Within PET-MAD-S 1.6+D3(BJ) (machine-learned potential), TlHSe (space group P-1, No. 2) is found to have a volume of 26.0 Å³/atom.

Within HSE06 hybrid DFT, Cd4Mg2Se3STe2 (space group C2, No. 5) is found to have a volume of 29.6 Å³/atom.

Ga2MoWO8F2 (space group P-4m2, No. 115) (-1.6% strain applied along the [100] axis) was studied in r2SCAN meta-GGA, where its volume equals 13.0 Å³/atom.

Within r2SCAN meta-GGA, ZnSc2In (space group Cmcm, No. 63) is found to have a volume of 20.5 Å³/atom.

HgZn5Se2Te4 (space group P3m1, No. 156) was studied in DFT-LDA, where its volume equals 26.5 Å³/atom.

Within r2SCAN meta-GGA, HfPt2Ag (space group I4/mmm, No. 139) is found to have a volume of 16.6 Å³/atom.

ZrNiGe (space group P63mc) was studied in DFT (PBEsol), where its volume equals 15.5 Å³/atom.

BeCd3Se2Te2 (space group C2, No. 5) was studied in r2SCAN meta-GGA, where its volume equals 28.3 Å³/atom.

Rh10SnPb (space group C2/m, No. 12) (+1% strain applied along the [100] axis) was studied in r2SCAN meta-GGA, where its volume equals 14.9 Å³/atom.

Within DFT (PBEsol), B3As2Sb (space group P-4m2, No. 115) is found to have a volume of 14.9 Å³/atom.

Within PET-MAD-S 1.6 (machine-learned potential), Si6C4SnGe (space group Cm, No. 8) is found to have a volume of 14.8 Å³/atom.

Within r2SCAN meta-GGA, AgCuCdSiTe4 (space group I-4, No. 82) (ε_biax = +2% in the (110) plane) is found to have a volume of 30.4 Å³/atom.

InGa5B2N8 (space group R3m) was studied in HISS+SOC, where its volume equals 10.3 Å³/atom.

Sb2Se2Te (space group R3m, No. 160) (-2% strain applied along the [0001] axis) was studied in PET-OMat-S+D3(BJ) (machine-learned potential), where its volume equals 27.8 Å³/atom. Measurements on unstrained Sb2Se2Te (R3m) find a volume of 28.79 Å³/atom (diffraction).

Within r2SCAN-L, Hf2CP (space group P6_3/mmc, No. 194) is found to have a volume of 15.1 Å³/atom.

Within r2SCAN meta-GGA, Mg2CdZnSe4 (space group P-4m2, No. 115) (ε_biax = -2% in the (110) plane) is found to have a volume of 25.6 Å³/atom.

Within r2SCAN+D3(BJ), KNaZn2P2 (space group P4mm, No. 99) is found to have a volume of 20.4 Å³/atom.

Within OFR2, C15 Laves phase BaPd2 (space group Fd-3m, No. 227) is found to have a volume of 20.8 Å³/atom.

Hf3MoIr2 (space group Cmmm, No. 65) was studied in r2SCAN meta-GGA, where its volume equals 17.5 Å³/atom.

Within HISS, D022 VPd3 (space group I4/mmm) (remark: doubtful) is found to have a volume of 15.0 Å³/atom. Experimentally, it has a volume of 14.34 Å³/atom (diffraction).

Within HSE03, GeSi7C2 (space group R3m, No. 160) (ε_biax = -2% in the (0001) plane) is found to have a volume of 15.8 Å³/atom.

IrGa2 (space group P-62m, No. 189) was studied in HSE06 hybrid DFT, where its volume equals 14.8 Å³/atom. Experimentally, IrGa2 (Cmcm) has a volume of 15.32 Å³/atom (diffraction).

Within DFT (PBEsol), MgPb4Se3S2 (space group Immm, No. 71) is found to have a volume of 25.7 Å³/atom.

Ge2BiInTe5 (space group Cm) was studied in HSE06 hybrid DFT, where its volume equals 32.6 Å³/atom.

Within PET-MAD-S 1.6 (machine-learned potential), Ti2Ru3Sb2 (space group R3m, No. 160) is found to have a volume of 16.7 Å³/atom.

TaCuAg (space group P4/nmm, No. 129) was studied in PET-OMat-S (machine-learned potential), where its volume equals 16.0 Å³/atom.

TaCu3 (space group Pm-3m, No. 221) was studied in OFR2, where its volume equals 13.3 Å³/atom.

Within HSE06 hybrid DFT, C15 TaV2 (space group Fd-3m) is found to have a volume of 14.7 Å³/atom. In experiments on it, the volume is 15.29 Å³/atom (diffraction).

Within r2SCAN meta-GGA, Cu3Ge (space group I4/mmm) is found to have a volume of 12.4 Å³/atom.

Ag2BiAsO6 (space group C2, No. 5) (-1.2% strain applied along the [100] axis) was studied in DFT-LDA, where its volume equals 13.2 Å³/atom.

NaAlNH (space group P63mc) was studied in PET-OMat-S (machine-learned potential), where its volume equals 11.6 Å³/atom.

Ba2LaTaO6 (space group C2/m, No. 12) (ε_biax = -1% in the (001) plane) was studied in r2SCAN meta-GGA, where its volume equals 16.0 Å³/atom.